DFT results

Within r2SCAN+rVV10, La3AlBr3 in Pm-3m is found to have an energy of formation of -1.50 eV per atom.
Bi16Sc15SbO48 in R3 was studied in r2SCANh, where its energy of formation equals -2.44 eV per atom.
double perovskite Ca2MnReO6 in P21/c was studied in DFT-r2SCAN, where its energy of formation equals -2.51 eV per atom.
ZnInAlS4 in P21/m was studied in r2SCAN+rVV10, where its energy of formation equals -1.01 eV per atom.
Within DFT-r2SCAN, rocksalt TaN (ISPIN = 1) is found to have an energy of formation of -0.96 eV per atom. When TaN (phase not stated) is measured, the formation enthalpy is -1.26 eV/atom (298 K).
Within DFT-r2SCAN, ZnNiAl4O8 in R3m is found to have an energy of formation of -2.78 eV per atom.
Within DFT-r2SCAN, Hf3Ni2Rh3B in P-62m is found to have an energy of formation of -0.82 eV per atom.
Within DFT-r2SCAN, TiCu3Al in Cmcm is found to have an energy of formation of -0.25 eV per atom.
Within r2SCAN+rVV10, HgCdTeSe in R3m is found to have an energy of formation of -0.41 eV per atom.
Within DFT-r2SCAN, LiW12Rh60 in Imm2 (ISPIN = 1) is found to have an energy of formation of -0.16 eV per atom.
Within r2SCAN+rVV10, antiperovskite Li3OBr in Pm-3m is found to have an energy of formation of -1.86 eV per atom.
RuCu3Si8P12 in P1 was studied in DFT-r2SCAN, where its energy of formation equals -0.23 eV per atom.
Within DFT-r2SCAN, MgZn3Te4 in I-42m is found to have an energy of formation of -0.68 eV per atom.
Within DFT-r2SCAN, La3Cu2 in R-3 is found to have an energy of formation of -0.08 eV per atom.
Zn2Ni9O13 in C2/m was studied in DFT-r2SCAN, where its energy of formation equals -1.15 eV per atom.
Ti6AuSb in Pm-3 was studied in DFT-r2SCAN, where its energy of formation equals -0.41 eV per atom.
Within DFT-HSE06, zincblende BP in F-43m is found to have an energy of formation of -0.49 eV per atom. Measurements on it find a formation enthalpy of -29 kcal/mol, or -0.629 eV/atom (cubic, 295 K, from violet phosphorus).
Sc3MoN4 in P2/c was studied in r2SCAN+rVV10, where its energy of formation equals -1.85 eV per atom.
RhGeTe4 in C2/m was studied in r2SCAN+rVV10, where its energy of formation equals -0.24 eV per atom.
Pr5PdSb2 in Pnma was studied in r2SCAN+rVV10, where its energy of formation equals -0.96 eV per atom.
SrPd4Pb2 in I4/mcm was studied in DFT-r2SCAN, where its energy of formation equals -0.49 eV per atom.
K4TeO5 in I4 was studied in DFT-HSE06, where its energy of formation equals -1.44 eV per atom.
Within DFT-r2SCAN, Mn2FeRh in F-43m is found to have an energy of formation of -0.16 eV per atom.
marcasite-type RuSb2 was studied in DFT-r2SCAN, where its energy of formation equals -0.29 eV per atom. Experimentally, it has a formation enthalpy of -50.4 kJ/mol (give or take 0.016, by direct synthesis calorimetry).
BaLaAuS3 in Cmcm was studied in DFT-r2SCAN, where its energy of formation equals -1.88 eV per atom.
Within r2SCAN+rVV10, K2Se2 in P-62m is found to have an energy of formation of -1.11 eV per atom.
Within DFT-PBEsol, Pb7MnZr8O24 in Pm is found to have an energy of formation of -2.51 eV per atom.
Within DFT-r2SCAN, cubic Zn3N2 (ISPIN = 1) is found to have an energy of formation of -0.03 eV per atom. In the lab, Zn3N2 (Ia-3) shows a formation enthalpy of -22.18 kJ/mol, or -0.04597 eV/atom (298 K).
defect pyrochlore PbTcO3 was studied in DFT-r2SCAN, where its energy of formation equals -1.48 eV per atom.
TiNb2C3 in Immm was studied in DFT-r2SCAN, where its energy of formation equals -0.78 eV per atom.
AgGaSnSe4 in I-4 was studied in r2SCAN+rVV10, where its energy of formation equals -0.47 eV per atom.
MgZn15Si8O40 in P1 was studied in DFT-r2SCAN, where its energy of formation equals -1.91 eV per atom.